{"compound": "Li2ZrN2", "space_group": "P-3m1", "method": "DFT (r2SCAN)", "V/N [A^3/atom]": 10.1}
{"compound": "Ti₂CSb", "space_group": "No. 194", "method": "DFT (r2SCAN)", "V/N [A^3/atom]": 14.9}
{"compound": "Tl₃Tm", "space_group": "No. 123", "method": "DFT (r2SCAN)", "V/N [A^3/atom]": 28.0, "expt.": "Tl3Tm (Pm-3m): volume = 25.22 Å³/atom (diffraction)"}
{"compound": "δ-Al₃Ni₂", "method": "DFT (r2SCAN)", "V/N [A^3/atom]": 13.5}
{"compound": "Sn₂CoLa", "space_group": "No. 63", "method": "DFT (PBEsol)", "V/N [A^3/atom]": 22.7}
{"compound": "HgLiKS₂", "space_group": "No. 156", "method": "r2SCAN+rVV10", "V/N [A^3/atom]": 23.1}
{"compound": "SnMgLi₂Se₄", "space_group": "No. 121", "method": "r2SCAN+rVV10", "V/N [A^3/atom]": 25.2}
{"compound": "NbNaOCl₄", "space_group": "No. 5", "method": "r2SCAN+rVV10", "V/N [A^3/atom]": 23.1}
{"compound": "IrScGe", "space_group": "No. 46", "method": "DFT (r2SCAN)", "V/N [A^3/atom]": 16.3}
{"compound": "Sn₂Mg₄CaGe", "space_group": "No. 123", "method": "DFT (r2SCAN)", "V/N [A^3/atom]": 24.8}
{"compound": "In₂LaBa", "space_group": "No. 139", "method": "DFT (r2SCAN)", "V/N [A^3/atom]": 33.1}
{"compound": "BiKSe₂", "space_group": "No. 43", "method": "r2SCAN+rVV10", "V/N [A^3/atom]": 31.7, "expt.": "BiKSe2 (R-3m): volume = 30.22 Å³/atom (298 K, diffraction)"}
{"compound": "InPd", "space_group": "No. 221", "method": "DFT (PBEsol)", "V/N [A^3/atom]": 17.1}
{"compound": "Sr₂GeS₄", "space_group": "No. 11", "method": "r2SCAN+rVV10", "V/N [A^3/atom]": 24.8}
{"compound": "beta-SrCN2", "space_group": "R-3m", "method": "hybrid DFT (HSE06)", "V/N [A^3/atom]": 17.2, "expt.": "volume = 17.12 Å³/atom (293 K, diffraction)"}
{"compound": "YLiSe₂", "space_group": "No. 166", "system": "NSP calculation", "method": "r2SCAN+rVV10", "V/N [A^3/atom]": 22.8}
{"compound": "CdAuSr", "space_group": "No. 62", "method": "DFT (r2SCAN)", "V/N [A^3/atom]": 26.1}
{"compound": "NbCsB₂O₆", "space_group": "No. 31", "method": "r2SCAN+rVV10", "V/N [A^3/atom]": 14.5, "expt.": "volume = 14.58 Å³/atom (diffraction)"}
{"compound": "Au₂Tm", "space_group": "No. 139", "method": "DFT (r2SCAN)", "V/N [A^3/atom]": 20.0, "expt.": "volume = 19.69 Å³/atom (diffraction)"}
{"compound": "PdLaH₃", "space_group": "No. 221", "method": "DFT (r2SCAN)", "V/N [A^3/atom]": 11.3}
{"compound": "ScPd2Be3", "space_group": "P6/mmm", "method": "DFT (PBEsol)", "V/N [A^3/atom]": 12.9}
{"compound": "ordered Hf₀.₅Ti₀.₅Ru", "space_group": "No. 225", "method": "DFT (r2SCAN)", "V/N [A^3/atom]": 15.7}
{"compound": "Al₂InN₃", "space_group": "No. 36", "method": "hybrid DFT (HSE06)", "V/N [A^3/atom]": 11.8}
{"compound": "HfLi₂Na₂Te₄", "space_group": "No. 12", "method": "DFT (r2SCAN)", "V/N [A^3/atom]": 28.0}